Simulation summary

r²SCAN run on plumbous oxide in P6_3mc, 2D sheet, N = 2 layers (remark: doubtful) finished: E_vac − E_VBM = 4.6 eV
r²SCAN run on lead diselenide (100) in I4/mcm, film thickness 6.4 Å finished: E_vac − E_VBM = 5.0 eV
r²SCAN+rVV10 run on tungstyl chloride in Cc, 2D sheet, N = 2 layers finished: E_vac − E_VBM = 8.4 eV
LDA run on LaCN2F (100) in Cmcm, film thickness 7.7 Å finished: E_vac − E_VBM = 5.4 eV
HSEsol run on LiPoO2Br (010) in P2_1/m, film thickness 8.2 Å finished: E_vac − E_VBM = 7.1 eV
r²SCAN run on rubidium potassium niobium oxide RbK2NbO4 in I-42m, (100) face, film thickness 11.8 Å finished: E_vac − E_VBM = 5.2 eV
r²SCAN+rVV10 run on Cr2TeO6 in P42/mnm, (001) surface, 13.7 Å film finished: E_vac − E_VBM = 7.2 eV
HISS run on zirconium disulphide in R-3m, 2D sheet, N = 2 layers finished: E_vac − E_VBM = 7.5 eV; vs experiment: ZrS2 (P-3m1): ionisation energy = 6.9 eV (single crystal, (001) face, photoemission threshold)
r²SCAN+D3(BJ) run on SrRhF6 in R-3m, (11-20) surface, 7.2 Å film finished: E_vac − E_VBM = 7.8 eV
GGA-PBEsol run on CdZn4Se4Te (11-20) in R3m, film thickness 6.1 Å finished: E_vac − E_VBM = 5.6 eV
r²SCAN+D4 run on Al2NP (010) in Cm, film thickness 5.2 Å finished: E_vac − E_VBM = 5.5 eV
r²SCAN+rVV10 run on HfZrS2Se2 in C2/m, sheet, 1 layer finished: E_vac − E_VBM = 6.2 eV